We ran DFT-r2SCAN on LaSc2Ni (P4/mmm, No. 123) and found that its atomic volume is 23 Å³ per atom.
When Pb2CdS2Se (Cm) (+1% biaxial strain in the (001) plane) is calculated with LC-ωPBE+SOC, the calculated direct gap Eg,dir is 4.918 eV.
When EuScZn4 (Pmmm, No. 47) is calculated with PET-OMat-S (machine-learned potential), the atomic volume is 20 Å³ per atom.
When SrCoO6Br (P312, No. 149) (using the SrCoO6I cell parameters) is calculated with DFT-r2SCAN (remark: without LO-TO splitting), the ω_max(Γ) is 685 cm^-1.
When In3Al3P2Sb4 (P3m1, No. 156) is calculated with PET-OMAD-S (machine-learned potential) (remark: without LO-TO splitting), the ω_max(Γ) is 404 cm^-1.
When AgCuBi (I4mm) is calculated with DFT (LDA), the atomic volume is 19 Å³ per atom.
When Cu2ZnZrSe4 (I-4, No. 82) is calculated with PET-OMAD-S (machine-learned potential), the atomic volume is 22 Å³ per atom.
We ran DFT-PBEsol on LaCa (R-3m, No. 166) and found that its (ρλ)_ab is 11.08 10⁻¹⁶ Ω m² and its c-axis resistivity scaling figure of merit (ρ0λ) is 14.95 10⁻¹⁶ Ω m².
We ran DFT-r2SCAN on Sc6Al2NO (Fm-3m) and found that its atomic volume is 17 Å³ per atom.
We ran DFT-r2SCAN on As2O3 (arsenious oxide) (P31c, No. 159) (at 7.5 gigapascals) (remark: without LO-TO splitting) and found that its ω_max(Γ) is 764 cm^-1. Measurements on As2O3 (P21/c) at ambient pressure find a highest zone-centre phonon of 814 cm⁻¹ (Raman).
When Ni6Zn2C (Fm-3m, No. 225) is calculated with revTPSS, the atomic volume is 10 Å³ per atom.
When LiC2N3 (Cmcm, No. 63) is calculated with rVV10, the lowest optical-branch frequency at the BZ center (negative for an imaginary mode) is 41.32 cm^-1.
When V3CuN (Pm-3m) (on the lattice of Co3CuN) is calculated with PBEsol+DMFT, the maximum long-time d-shell magnetic moment in the paramagnetic phase is 0.261 μB, the largest instantaneous d-shell moment m_inst is 1.843 μB and the QP mass enhancement is 1.351.
When A15 Mo3Ge (Pm-3n) is calculated with DFT-r2SCAN, the length of lattice vector a is 4.933 Å, the theoretical density is 9.976 g/cc, the mean distance to the closest neighbouring atom is 2.539 Å and the mean Ge–neighbor distance (12 nearest neighbors) is 2.757 Å. Experimentally, Mo3Ge (Pm-3n) has a = 4.933 Å (A15) and a density of 9.7 g/cm³ (cubic).
When Sc3NbN4 (Cmmm, No. 65) is calculated with DFT-HSE06, the ΔHf is -1.9 eV atom⁻¹.
When Sc5CuS8 (F-43m) is calculated with DFT-PBEsol (remark: without LO-TO splitting), the ω_max(Γ) is 379 cm^-1.